Simulation summary

evGW@r²SCAN run on In2Al3N5 in R3m, at 15 GPa finished: calculated band gap = 2.63 eV
PBEsol+DMFT run on orthorhombic Ba2 Cu1 O3 in Immm, (001) plane strained biaxially by -0.75% finished: calculated band gap = 0.00 eV
GGA-PBEsol run on VAg4 in Fmmm finished: calculated band gap = 0.00 eV
WC run on Heusler TiFe2Sn in Fm-3m, +1.8% shear strain between [001] and [110] finished: calculated band gap = 0.00 eV
HSE run on rhombohedral Al3 Ga1 Nb2 in R-3m, at p = 3 GPa finished: calculated band gap = 0.00 eV
HSE run on orthorhombic Cu2 Ge1 Te3 in Imm2, (010) plane strained biaxially by +2% finished: calculated band gap = 0.00 eV
DFT-LDA run on MoPt in P21/m finished: calculated band gap = 0.00 eV
DSH+SOC run on monoclinic Ba2 S5 Se1 in C2 finished: calculated band gap = 2.57 eV
RS-DDH run on Nowotny–Juza LiMgAs finished: calculated band gap = 2.01 eV
DFT-LDA run on rhombohedral Nb1 O3 Rb1 in R3m finished: calculated band gap = 2.56 eV
HSE03 run on tetragonal Co1 Pt8 in I4/mmm, (001) plane strained biaxially by +0.75% finished: calculated band gap = 0.00 eV
HSE run on cubic Cu3 Pt1 in Pm-3m, uniaxial ε_[110] = +3%, ε⊥ = 0 finished: calculated band gap = 0.00 eV [experiment: unstrained Cu3 Pt1 (ordered L1_2, Pm-3m): band gap 0 eV (metallic, no gap)]
HSEsol run on orthorhombic B8 Ca1 Nb2 Sr1 in Immm finished: calculated band gap = 0.00 eV
DD-r²SCANH run on wurtzite ZnTe in P6_3mc, [1-100], [11-20] shear strain component = +3.6% finished: calculated band gap = 2.37 eV [experiment: ZnTe (P63mc): band gap 2.3 eV (nanostructure, micro-photoluminescence of single nanowires at room temperature)]
GGA-PBEsol run on SrLuZn2Si2 in P-3m1 finished: calculated band gap = 0.00 eV
optB88-vdW run on monoclinic O4 Pb3 in P2_1/c finished: calculated band gap = 2.13 eV [experiment: O4 Pb3 (P42/mbc): band gap 2.1 eV (diffuse reflectance spectroscopy)]
BLYP run on trigonal Ag1 Cl6 Ge1 Tl1 in P312 finished: calculated band gap = 0.83 eV
HSE run on trigonal Ag1 Ga2 Pd2 Sc1 in P-3m1 finished: calculated band gap = 0.00 eV
HSE run on tetragonal Po2 S1 Se1 Zn4 in I-4, uniaxial strain ∥ [110]: +1% finished: calculated band gap = 1.21 eV
rVV10 run on H2SO4 in C2/c, at 6 GPa finished: calculated band gap = 5.97 eV
r²SCAN run on rhombohedral As1 Cu1 K5 Sb1 in R3m finished: calculated band gap = 1.18 eV
HSE run on monoclinic Cu2 Ga1 In1 Se2 Te2 in C2, (001) plane strained biaxially by +1.5% finished: calculated band gap = 0.93 eV
DFT-LDA run on hexagonal Al1 C2 Sb1 Zr4 in P-6m2 finished: calculated band gap = 0.00 eV
r²SCAN run on Ca4N2Se in Cmcm finished: calculated band gap = 1.25 eV